Crystal, Space group, System, Functional, Theoretical lowest direct band-gap energy E_dir [eV], lab value
Cd₆S₂SeTe₃, "Cm, #8", "(001) biaxial strain, ε = +2%", mTASK, 1.892, -
MgGeO₃, "P2₁/m, #11", "ε = +3% along [010], all other strain components zero", SCAN0, 6.084, "unstrained MgGeO3 (Pbca): optical gap = 5.68 eV (polycrystal, 295 K, diffuse reflectance)"